Computed values

PBEsol predicts that Ac2HfN2Se2 in I4/mmm (same cell size and shape as Ac2HfN2S2) has a median optical transition energy of 5.100 eV. r2SCAN predicts that Ge6SiC in P3m1 (under biaxial strain of -3.6% in the (0001) plane) has an average DOS within approximately ±0.2 eV of the Fermi level of 0.086 states/eV per atom, an E_strain of 34.99 meV per atom and a mean in-plane stress (negative in compression) of -8.134 GPa. SevenNet-0 (machine-learned potential) predicts that Cs2PuO2Br4 in C2/m (remark: without LO-TO splitting) has a highest Γ-point phonon frequency of 960 cm-1. LAK predicts that Pd3FePt4 in P4/mmm (on the lattice of Mn3FePt4) has an average DOS within approximately ±0.2 eV of the Fermi level of 0.809 states/eV per atom, a spin polarisation near the Fermi level of -38.15 % and a maximum atom-resolved spin moment of 3.452 μB. MS0 predicts that La2Zr2S7 in Fd-3m has a computed minimum vertical band gap of 1.900 eV. r2SCAN predicts that Ba4Cu2Au in P-1 (P-1 ordering) has a volume of 38.9 Å3/atom. HSEsol gives FeCo4Pt6Rh in Pmm2 a total magnetic moment per atom of 1.25 μB per atom. HSE06 predicts that BaAl4O7 in C2/c (uniaxial [001] strain of +1.2%) has a volume of 13.9 Å3/atom. rVV10 predicts that VW3S4Te4 in P3m1 has a total magnetic moment per atom of 0.06 μB per atom. SCAN+rVV10 gives Pb3GeO in Pm-3m a computed band-gap energy of 0.00 eV. r2SCAN+D3(BJ) gives ScSe3 in Cmcm (uniaxial [010] strain of -1.2%) an average DOS within approximately ±0.2 eV of the Fermi level of 0.165 states/eV per atom, an E_strain of 0.944 meV per atom and a σ (uniaxial, tension positive) of -0.987 GPa. rev-vdW-DF2 predicts that TaW3Se8 in P-6m2 ((0001)-plane biaxial strain: +1.6%, cell clamped out of plane) has an average DOS within approximately ±0.4 eV of the Fermi level of 0.217 states/eV per atom, an E_strain of 7.029 meV per atom and a mean in-plane stress (negative in compression) of 3.366 GPa. HSE06 gives ordered Sn0.5Si0.5O2 in P312 (under biaxial strain of -3% in the (0001) plane) a computed minimum vertical band gap of 3.579 eV. CHGNet 0.3.0 (machine-learned potential) predicts that HfRh3B in Pm-3m has a volume of 14.1 Å3/atom. r2SCAN gives LiMnBiO in Pmma a volumetric mass density of 6.763 g/cc, a mean nearest-neighbour distance of 2.150 Å, an a of 6.152 Å, a length of lattice vector b of 3.324 Å, a unit cell dimension c of 6.888 Å and an average distance from the Bi site to its 15 nearest neighbors of 3.252 Å. optB86b-vdW gives Sr2PtZn in R3m an average DOS within approximately ±0.2 eV of the Fermi level of 0.566 states/eV per atom. HSE06 gives CrHg3 in I4/mmm (remark: not the ground state) an enthalpy of formation of 0.08 eV/atom. B3LYP predicts that LaFCl2 in R3m (uniaxial [1-100] strain of +1%) has a computed minimum vertical band gap of 6.559 eV. r2SCAN predicts that CoAu4Cu3 in Pmmm has a volume of 14.6 Å3/atom. r2SCAN gives Co5PdAl6 in Cmmm an average DOS within approximately ±0.4 eV of the Fermi level of 0.386 states/eV per atom, a spin polarisation near the Fermi level of 36.04 % and a maximum atom-resolved spin moment of 0.725 μB. PBEsol gives SrCa3Ir2Ag2N2 in Fmmm an average DOS within approximately ±0.4 eV of the Fermi level of 0.380 states/eV per atom. PBEsol predicts that Co3PdPt2 in Amm2 has a total magnetic moment per atom of 1.13 μB per atom. PET-MAD-S 1.6 (machine-learned potential) gives Nb3SbO8F4 in Pmm2 a volume of 15.2 Å3/atom. When unstrained Ca3SnO (Pm-3m) is measured, the volume is 22.59 Å³/atom (diffraction). PBE0 predicts that antiperovskite Ca3SnO (under biaxial strain of +1.5% in the (110) plane) has a volume of 23.1 Å3/atom. HSE06 predicts that BaAgCrTe3 in P21/m (spins ferromagnetic) has a computed band-gap energy of 0.44 eV. PBEsol gives Sc2RuCu in Fm-3m an elastic tensor component C44 of 60.03 GPa, a ν_VRH of 0.329, a polycrystalline longitudinal sound velocity of 5.441 km s⁻¹, a transverse acoustic velocity v_T in polycrystalline form of 2.745 km s⁻¹ and a θ_D from elastic constants of 362.7 K. r2SCAN predicts that ordered Cd0.6Hg0.4Te in Imm2 has a computed band-gap energy of 0.39 eV. TPSSh gives CuNCO in P21/m (under biaxial strain of +0.75% in the (001) plane) a computed band-gap energy of 3.98 eV. PBEsol+DMFT gives half-Heusler HoNiBi a largest long-lived d-shell local moment in the paramagnetic state of 0.023 μB and a max. d-shell μ_inst of 0.942 μB. PET-MAD-S 1.6 (machine-learned potential) predicts that W3N in P6322 (under 6 GPa pressure) has a volume of 12.9 Å3/atom. WC predicts that CuAlSTe in I212121 has an effective mass of electrons of 0.21 m_0. SevenNet-l3i5 (machine-learned potential) predicts that AuBiO2 in C2/m has a volume of 18.8 Å3/atom.